Simulation summary

r²SCAN gives orthorhombic platinum monogermanide a cell parameter a of 5.764 Å, a b of 3.719 Å and a c-axis length of 6.131 Å. Experimentally, it has a = 5.719, b = 3.697, c = 6.084 Å (diffraction, on the paper's own axes).

revPBE+D3 predicts that SrCd2Sb2 (P-3m1, no. 164) has a cell parameter a of 4.693 Å and a c-axis length of 7.680 Å. Experiment gives SrCd2Sb2 (P-3m1) a = 4.709, c = 7.822 Å (diffraction).

RPBE gives KTiO(AsO4) (Pna21) a cell parameter a of 13.504 Å, a b of 6.756 Å and a c-axis length of 11.057 Å. When it is measured, a = 13.103, b = 6.558, c = 10.746 Å (293 K, diffraction, on the paper's own axes).

HSE gives L12 YPt3 a cell parameter a of 4.087 Å. Experimentally, it has a = 4.075 Å (ordered Cu3Au type).

r2SCAN+D4 gives Ni2P (P-62m) a cell parameter a of 5.793 Å and a c-axis length of 3.338 Å. In the lab, it shows a = 5.865, c = 3.387 Å (Guinier X-ray powder diffraction).

r2SCANh predicts that tetragonal bismuth(III) oxybromide (P4/nmm, no. 129) has a cell parameter a of 3.914 Å and a c-axis length of 8.533 Å. In experiments on BiOBr (P4/nmm), a = 3.929, c = 8.115 Å (powder XRD).

PBE+U predicts that Ni2Mo3O8 (P63mc, no. 186) has a cell parameter a of 5.806 Å and a c-axis length of 10.080 Å. When it is measured, a = 5.747, c = 9.863 Å (15 K, neutron powder diffraction).

vdW-DF-cx predicts that Cs3As (P63cm) has a cell parameter a of 10.600 Å and a c-axis length of 11.044 Å. In the lab, Cs3As (P63cm) shows a = 10.783, c = 11.147 Å (single crystal, 293 K, single-crystal X-ray diffraction).

r2SCANh gives B2 MgAg (Pm-3m, no. 221) a cell parameter a of 3.304 Å. As measured, it has a = 3.313 Å (295 K).

GGA-PBE gives MoPt2-type VPt2 a cell parameter a of 2.745 Å, a b of 3.817 Å and a c-axis length of 8.422 Å. Measurements on VPt2 (Immm) find a = 2.724 Å (X-ray powder diffraction, on the paper's own axes).

GGA-PBEsol gives zinc-blende boron monophosphide (F-43m, no. 216) a cell parameter a of 4.521 Å. In experiments on BP (F-43m), a = 4.538 Å (zinc blende, single crystal, 100 K, single-crystal XRD).

GGA-PBEsol predicts that NbCo3 (P63mc, no. 186) has a cell parameter a of 4.646 Å and a c-axis length of 15.216 Å.

MS2 predicts that bismuth orthogermanate (I-43d, no. 220) has a cell parameter a of 10.510 Å. Measurements on it find a = 10.52 Å.

BLYP predicts that B2 HfRu (Pm-3m, no. 221) has a cell parameter a of 3.287 Å. Experimentally, it has a = 3.225 Å (diffraction).

LAK predicts that layered perovskite Sr2RuO4 (I4/mmm) has a cell parameter a of 3.932 Å and a c-axis length of 12.829 Å. In experiments on it, a = 3.87, c = 12.74 Å (K2NiF4 type).

optB88-vdW gives NaLiHSiB3O8 (P21/c, no. 14) a cell parameter a of 6.753 Å, a b of 13.845 Å, a c-axis length of 7.675 Å and a lattice angle β of 124.05 degrees.

MS2 predicts that LuCo3B2 (P6/mmm, no. 191) has a cell parameter a of 4.976 Å and a c-axis length of 2.921 Å. In experiments on it, a = 4.959, c = 3.035 Å (diffraction).

r2SCAN+rVV10 gives Rb3Ti3O(PO4)3(P2O7) (Pca21, no. 29) a cell parameter a of 18.224 Å, a b of 6.302 Å and a c-axis length of 14.768 Å. As measured, Rb3Ti3O(PO4)3(P2O7) (Pca21) has a = 18.297, b = 6.304, c = 14.794 Å (orthorhombic, single crystal, 296.15 K, single-crystal XRD, on the paper's own axes).

optB88-vdW predicts that SeO2 (P42/mbc) has a cell parameter a of 8.345 Å and a c-axis length of 5.150 Å. As measured, SeO2 (P42/mbc) has a = 8.322, c = 5.054 Å (139 K, diffraction).

vdW-DF3-opt2 predicts that FeB-type YNi has a cell parameter a of 7.004 Å, a b of 4.157 Å and a c-axis length of 5.389 Å. When it is measured, a = 7.156, b = 4.124, c = 5.515 Å (diffraction, on the paper's own axes).

B3LYP gives spinel CdFe2O4 (Fd-3m) a cell parameter a of 8.791 Å. In the lab, it shows a = 8.69 Å (cF56).

vdW-DF2 gives A15 Zr3Au a cell parameter a of 5.650 Å. Experimentally, Zr3Au (Pm-3n) has a = 5.482 Å (A15).

PBE0 gives TlInP2Se6 (P-1, no. 2) (remark: it relaxed far from the starting structure) a cell parameter a of 6.531 Å, a b of 8.220 Å, a c-axis length of 12.261 Å, an α of 103.41 degrees, a lattice angle β of 94.30 degrees and an interaxial angle gamma of 107.64 degrees.

HSE gives GdPd3 (Pm-3m, no. 221) a cell parameter a of 4.121 Å. When GdPd3 (Pm-3m) is measured, a = 4.085 Å (304 K, X-ray diffraction).